Computed values

According to DFT-LDA, Cr₆PdPtN₂ (chromium palladium platinum nitride) (space group Fm-3m, cubic) has a bulk modulus of 320 GPa. According to HSE03, Al₅PSb₄ (space group R3m, rhombohedral) (at 4.5 GPa) has a calculated smallest direct gap of 0.885 eV. At the HSEsol level, Ta₂Nb₃Mn intermetallic (space group R-3m, rhombohedral) shows a density of states within about 0.2 eV of the Fermi level of 0.356 states/eV per atom. According to HSE06+D3(BJ), In4BiSb3S4 (space group P1) has an electron effective mass of 0.17 m_e. At the DFT (PBEsol) level, sulvanite-type copper niobium sulfide shows a volume of 19.9 Å³/atom. Measurements on it find a volume of 20.80 Å³/atom (294 K, diffraction). According to DFT (PBEsol), macedonite (lead titanate) (+1% uniaxial strain along [100]) (remark: doubtful) has a mean lattice thermal conductivity at 300 K of 4.324 W/(m K), a lattice thermal conductivity across the c axis at 300 K of 5.112 W/(m K), a lattice thermal conductivity along the c axis at 300 K of 2.750 W/(m K) and a mean lattice thermal conductivity at 300 K with a single isotope of each element of 4.333 W/(m K). Measurements on unstrained PbTiO3 (P4mm) find a thermal conductivity of 2 W/(m K) (single crystal). According to DFT (PBEsol), GaSiO₃ (space group P-31m, trigonal) has a volume of 11.5 Å³/atom. According to EAM (force field), Zr₂AgAl₃ intermetallic (space group R-3m, rhombohedral) has an elastic constant C44 of 30.95 GPa, a Poisson's ratio (Hill average) of 0.372, a longitudinal speed of sound in a polycrystal of 5.301 km/s, a transverse speed of sound in a polycrystal of 2.393 km/s and an elastic Debye temperature of 303.4 K. According to PBEsol+DMFT, WPd₃Cu₂ intermetallic (space group P4/mmm, tetragonal) has a largest lasting moment of a d shell in the paramagnet of 0.000 μB, a largest instantaneous moment of a d shell of 0.751 μB and a mass enhancement of the quasiparticles of 1.011. According to HSE03+SOC, WRuAl₂ intermetallic (space group Ama2, orthorhombic) (remark: doubtful) has a density of states within about 0.2 eV of the Fermi level of 0.386 states/eV per atom. At the PBEsol+D3 level, Sn₅GeSi₃C₃ (space group P31m, trigonal) (remark: doubtful: it includes the strain energy of another functional's geometry) shows an energy of mixing from Ge2SiC and Sn2SiC in the P3m1 structure of 53.09 meV/atom. At the DFT-LDA level, Au₂AgCu intermetallic (space group Immm, orthorhombic) (remark: doubtful: it includes the strain energy of another functional's geometry) shows a formation energy of -0.02 eV/atom. According to r2SCAN meta-GGA, Sr2MgSe3 (space group P-3m1) has a formation energy of -2.02 eV/atom. According to WC, LiSrCuF₆ (lithium strontium copper fluoride) (space group P312, trigonal) (+1.5% uniaxial strain along [1-100]) has a largest spin moment on one atom of 1.114 μB. At the rev-vdW-DF2 level, Ga₅AlPSb₅ (space group P3m1, trigonal) shows a calculated band gap of 0.00 eV. According to DFT (PBEsol), Ca₂PdCuP₂ (calcium palladium copper phosphide) (space group P-6m2, hexagonal) has a lowest optical phonon at the zone centre (negative if imaginary) of 86.45 cm⁻¹, a resistivity from phonons at 300 K (in the basal plane) of 14.56 μΩ cm, an electron-phonon coupling constant λ of 0.284 and an electrons' mean free path at 300 K of 10.86 nm. At the SevenNet-0 (machine-learned potential) level, Sc₂ZrO (scandium zirconium oxide) (space group P6₃/mmc, hexagonal) (remark: doubtful: it relaxed to a cell whose proportions differ from the given one's by over 8%) shows a formation energy of -1.51 eV/atom. According to PET-MAD-S 1.6 (machine-learned potential), BaCa₂I₂Br₄ (space group C2, monoclinic) has a volume of 39.4 Å³/atom. At the PET-OMat-S (machine-learned potential) level, Nb₆IrPd intermetallic (space group I4/mmm, tetragonal) shows an elastic constant C44 of 48.85 GPa, a Poisson's ratio (Hill average) of 0.383, a longitudinal speed of sound in a polycrystal of 5.002 km/s, a transverse speed of sound in a polycrystal of 2.176 km/s and an elastic Debye temperature of 282.0 K. At the DFT (PBEsol) level, Nb₂Co intermetallic (space group I4/mcm, tetragonal) (-3% biaxial strain in the (110) plane) shows a calculated band gap of 0.00 eV. According to MACE-MPA-0 (machine-learned potential), W₄CuGa intermetallic (space group I422, tetragonal) has a formation energy of 0.22 eV/atom. At the DFT (PBEsol) level, CsLuSe₂ (cesium lutetium selenide) (space group P6₃/mmc, hexagonal) (on the lattice of CsLuS2) shows a lowest optical phonon at the zone centre (negative if imaginary) of 40.19 cm⁻¹, a mean electronic relative permittivity of 6.625, a long-wavelength refractive index (mean over directions) of 2.574 and a birefringence (extraordinary less ordinary index) of -0.180. At the r2SCAN meta-GGA level, Rh₂ZnIn intermetallic (space group P4/mmm, tetragonal) shows a lattice constant a of 3.105 Å, a lattice constant c of 6.155 Å, a density of 10.80 g/cm³, a mean distance to the nearest neighbour of 2.654 Å, a shortest distance from In to its first shell of neighbours of 2.739 Å and a longest distance from In to its first shell of neighbours of 3.105 Å. At the DFT (PBEsol) level, PdAu₂AgIn intermetallic (space group P3m1, trigonal) shows a volume of 19.0 Å³/atom. At the r²SCAN+D3(BJ) level, TiMoSSe₃ (space group P3m1, trigonal) (-0.8% biaxial strain in the (0001) plane) shows a strain normal to the (0001) plane of 0.362 %. At the DFT (PBEsol) level, BaPb₂Te₃ (barium lead telluride) (space group Immm, orthorhombic) shows a highest zone-centre vibration of the computed cell of 139.7 cm⁻¹. According to AM05, W₃Zn₂CdMg₆ intermetallic (space group Fmmm, orthorhombic) has a calculated band gap of 0.00 eV. According to PBEsol on HSE06 bands + SOC, LiBeP (space group F-43m) has an electron mobility at 300 K (mean over directions) of 317.9 cm²/(V s) and a hole mobility at 300 K (mean over directions) of 154.5 cm²/(V s). At the LAK level, K₂ThI₆ (potassium thorium iodide) (space group P-31m, trigonal) (remark: doubtful: it includes the strain energy of another functional's geometry) shows a formation energy of -1.74 eV/atom. At the DFT (PBEsol) level, Nb₄AlSiC₂ (space group P-6m2, hexagonal) shows a resistivity at 300 K of 15.2 μΩ cm. According to mBEEF, antifluorite Na2S (space group Fm-3m) has a volume of 22.5 Å³/atom. As measured, Na2S (Fm-3m) has a volume of 23.39 Å³/atom (diffraction). According to MS1, SbSeS (space group Cm, monoclinic) has a hole mass (harmonic mean over directions) of 0.552 m_e.